Simulation summary

crystal & symmetry & case & expt. & functional & remark & result \\
\hline
As1 Li1 Mn1 O4 & #82 & under uniaxial strain of -0.8% in the [001] direction & - & PBE & - & highest spin moment of any atom 4.424 Bohr magnetons; strain energy 0.080 meV per atom; applied uniaxial stress (σ > 0 for tension) -0.190 GPa \\
beta-HGaO$_{2}$ & - & - & HGaO2 (α, Pnma): optical gap 5.27 eV (direct allowed transition, sol-gel dip-coated film on quartz, UV-VIS absorption) & HSE06@PBE & - & calculated min. direct gap 4.581 eV \\
Pt & #225 & - & volume 15.08 Å³/atom (diffraction) & LAK & - & atomic volume 16.0 A^3/atom \\
Cd3 Pb2 Pt3 & #25 & - & - & PBEsol & - & atomic volume 20.3 A^3/atom \\
Ti3V2Si3 & P63/mcm & -1.5% biaxial strain in the (10-10) plane & - & CHGNet 0.3.0 (machine-learned potential) & - & strain energy 3.891 meV per atom; ⟨σ$_{∥}$⟩ (tension positive) -2.824 GPa \\
Se & #152 & under uniaxial strain of +0.5% in the [0001] direction & unstrained Se (trigonal, P3121): hole mass 1.4 m_e (density-of-states) & PBE+D3(BJ) & - & m$_{h}$* (harmonic average over directions) 0.235 m_e \\
Ca2TiSiO6 & P4/mmm & - & - & PBE & - & ΔH$_{f}$ -2.97 eV/atom \\
Al1 B5 N6 & #157 & - & - & r2SCAN & doubtful: it includes the strain energy of another functional's geometry & ΔH$_{f}$ -1.26 eV/atom \\
MnP-type VAs & - & +3% biaxial strain in (010), no Poisson relaxation & - & PBE & - & average nearest-neighbor distance 2.475 Å; shortest V nearest-neighbour distance 2.475 Å; longest V bond length in the first coordination shell 3.141 Å \\
Ag1 F1 O1 Sr1 & #129 & - & - & HSE06@PBE & - & calculated min. direct gap 1.538 eV \\
Li4 O10 Si2 Ti1 Zr1 & #99 & +2.4% biaxial strain in (001), no Poisson relaxation & - & PBEsol & - & average nearest-neighbor distance 1.787 Å; shortest Ti nearest-neighbour distance 1.700 Å; longest Ti bond length in the first coordination shell 1.700 Å \\
Ag2PbGeO4 & P-3m1 & - & - & PBE+D3(BJ) & - & electronic density of states near the Fermi level (within about 0.2 eV) 0.368 states/eV per atom \\
γ-P3N5 & Imm2 & - & - & rev-vdW-DF2 & - & calculated min. direct gap 3.093 eV \\
ordered Ge$_{1.5}$Si$_{1.5}$N$_{4}$ & #44 & - & - & LDA & - & calculated E$_{gap}$ 1.90 eV \\
Co6 Si6 Ti1 & #191 & keeping the TiCo$_{6}$Ge$_{6}$ lattice & - & PBEsol & - & average nearest-neighbor distance 2.413 Å; avg. 1NN shell distance (Si site) 2.452 Å \\
Al1 Cu2 Ga1 O4 & #164 & -3% biaxial strain in (0001), no Poisson relaxation & unstrained CuAl0.5Ga0.5O2 (alloy, R-3m): band gap 2.84 eV (optical absorption) & GW (G0W0@PBEsol) & - & calculated E$_{gap}$ 2.51 eV \\
As1 Br1 V1 & #156 & under uniaxial strain of -2% in the [1-100] direction & - & PBE+D3(BJ) & - & average Poisson strain 0.512 % \\
NiCu2Al & Cmmm & -1.5% biaxial strain in the (010) plane & - & PBE & - & longest Al bond length in the first coordination shell 2.675 Å; ε$_{⊥}$ (normal to the (010) plane) 2.235 % \\
InB3N2P2 & P-6m2 & - & - & rev-vdW-DF2 & - & ΔH$_{f}$ 0.55 eV/atom \\
NbWTe4 & - & sheet, -1.5% biaxial strain in its plane & - & PBE & - & electronic density of states near the Fermi level (within about 0.2 eV) 0.659 states/eV per atom; strain energy 4.798 meV per atom; mean in-plane 2D stress (positive = tensile) -1.448 N/m \\
Al3 B1 N4 & #215 & +3.6% biaxial strain in (001), no Poisson relaxation & - & r2SCAN & - & electron effective mass m* 0.49 m_e \\
Cd4 S1 Se1 Te2 & #6 & - & - & HSE06 & - & calculated E$_{gap}$ 0.69 eV \\
As2Se5 & Fdd2 & - & - & PBEsol & - & m$_{h}$* (harmonic average over directions) 0.941 m_e \\
Br3 Cu1 P1 Rb4 & #187 & - & - & PET-OMat-S (machine-learned potential) & - & atomic volume 42.1 A^3/atom \\
Fe2 Mn1 Ni9 & #123 & - & - & r2SCAN & - & calculated E$_{gap}$ 0.00 eV \\
Ag1 F4 Ni1 & #65 & - & - & LDA & doubtful & electronic density of states near the Fermi level (within about 0.2 eV) 0.429 states/eV per atom; electron spin polarization in an energy window around E$_{F}$ 25.17 % \\
Zn2AsBr & R3m & - & - & HSE06 & - & calculated min. direct gap 0.291 eV \\
Li1 Na1 Nb2 O6 & #146 & under 6 GPa pressure & - & PBE & - & atomic volume 11.1 A^3/atom \\
WSe3 & P4/nmm & - & - & LAK & doubtful & electronic density of states near the Fermi level (within about 0.2 eV) 0.288 states/eV per atom \\
B1 C1 Co1 & #187 & under 6 GPa pressure & - & PBEsol & - & atomic volume 7.4 A^3/atom \\
As1 Bi1 Ga1 In1 & #156 & - & - & LDA & - & atomic volume 28.8 A^3/atom \\
Cd3 Hg3 Mg2 S8 & #16 & keeping the Mg$_{2}$Cd$_{3}$Hg$_{3}$Se$_{8}$ lattice & - & r2SCAN & - & average nearest-neighbor distance 2.608 Å; mean distance d$_{avg}$ of the 4 nearest atoms from the S site 2.645 Å \\